Crystal	Symmetry	Functional	Remark	Theoretical band gap [eV]	experimental value
PtSnSe	R3	HSE06 with spin-orbit coupling	-	0.90	-
Ge$_{3}$Si	I$\bar{4}$2d	DD-r2SCANH with spin-orbit coupling	-	0.95	-
MnPo$_{7}$O$_{16}$	C2	HSE06	-	2.44	-
Sm$_{5}$TaMoO$_{12}$	C2	HSE06	4f levels left out	2.40	-
KNa$_{11}$Al$_{4}$F$_{24}$	R3	HSEsol	-	9.08	-
HgBeTe2	I-42d	r2SCAN+rVV10	-	1.45	-
SrIn2AsP	P63mc	HSE06	-	0.65	-
potassium metazirconate	P6$_{3}$/mcm	HSE06+D3	-	5.85	-
magnesium metaniobate	R3	HSE06	-	4.93	MgNb2O6 (Pbcn): optical gap = 4.2 eV (single crystal, 15 K, optical absorption edge)
CsAgCuTaTe$_{4}$	Pma2	HSE06	-	1.71	-
La$_{2}$TiNbO$_{3}$N$_{3}$	Pm	HSE06	-	2.40	-
LaSbSe	P4/nmm	HSE06	-	0.00	-
SrNi$_{2}$Si	R$\bar{3}$m	r2SCAN	-	0.00	-
GaGeSe	P-3m1	HSE06 with spin-orbit coupling	-	0.97	-
PbPtO2	Pccm	r2SCAN+rVV10	-	0.41	-
lead metatantalate	C2/c	HSE06	-	4.45	-